Crystal  Space group  Functional  Result  lab value
trigonal IrCuAl$_{3}$  P3m1  r2SCAN meta-GGA  C$_{33}$ 329.7 GPa; C$_{44}$ 77.96 GPa; intraband plasma frequency ω$_{p}$ (isotropic average) 5.192 eV; basal-plane Drude plasma energy ħω_p 5.672 eV; ħω_p,c 4.067 eV; direction-averaged ρλ 16.78 10⁻¹⁶ Ω m²  -
tetragonal InGa$_{2}$PAs$_{2}$  I-4m2  DFT (PBEsol)  C$_{33}$ 105.4 GPa; C$_{44}$ 47.51 GPa; VRH Poisson's ratio 0.267; Vickers hardness (empirical model) 5.710 GPa; polycrystalline longitudinal elastic wave velocity v$_{l}$ 4.815 km s⁻¹; transverse sound velocity v$_{t}$ of the polycrystalline aggregate 2.716 km s⁻¹  -
trigonal In$_{2}$AlP$_{3}$  P3m1  DFT (PBEsol)  C$_{33}$ 138.0 GPa; C$_{44}$ 31.40 GPa; VRH Poisson's ratio 0.288; Vickers hardness (empirical model) 5.408 GPa; polycrystalline longitudinal elastic wave velocity v$_{l}$ 5.422 km s⁻¹; transverse sound velocity v$_{t}$ of the polycrystalline aggregate 2.960 km s⁻¹  -
alpha-elemental magnesium  -  DFT (PBE)  C$_{33}$ 70.38 GPa; C$_{44}$ 22.05 GPa; intraband plasma frequency ω$_{p}$ (isotropic average) 7.797 eV; basal-plane Drude plasma energy ħω_p 7.594 eV; ħω_p,c 8.189 eV; direction-averaged ρλ 9.573 10⁻¹⁶ Ω m²  C33 = 61.7 GPa (hcp, single crystal, 298 K), C44 = 16.8 GPa (hexagonal, single crystal)
tetragonal Fe$_{2}$ZrSi$_{2}$  I4/mmm  DFT (PBEsol)  C$_{33}$ 292.3 GPa; C$_{44}$ 107.2 GPa; VRH Poisson's ratio 0.295; polycrystalline longitudinal elastic wave velocity v$_{l}$ 7.108 km s⁻¹; transverse sound velocity v$_{t}$ of the polycrystalline aggregate 3.832 km s⁻¹; Debye temperature (elastic) 535.9 K  -
tetragonal CaPd$_{2}$Ge$_{2}$  I4/mmm  DFT (PBEsol)  C$_{33}$ 152.7 GPa; C$_{44}$ 34.44 GPa; VRH Poisson's ratio 0.363; polycrystalline longitudinal elastic wave velocity v$_{l}$ 4.390 km s⁻¹; transverse sound velocity v$_{t}$ of the polycrystalline aggregate 2.033 km s⁻¹; Debye temperature (elastic) 258.3 K  Debye temperature = 259 K (ThCr2Si2-type tetragonal, single crystal, calorimetric, low-temperature heat capacity)
trigonal niobium hemicarbide  P-3m1  DFT (PBEsol)  C$_{33}$ 427.8 GPa; C$_{44}$ 32.62 GPa; intraband plasma frequency ω$_{p}$ (isotropic average) 3.188 eV; basal-plane Drude plasma energy ħω_p 3.160 eV; ħω_p,c 3.245 eV; direction-averaged ρλ 19.48 10⁻¹⁶ Ω m²  -
delafossite AgInO2  R-3m  DFT (PBEsol)  C$_{33}$ 320.7 GPa; C$_{44}$ 11.13 GPa; VRH Poisson's ratio 0.383  -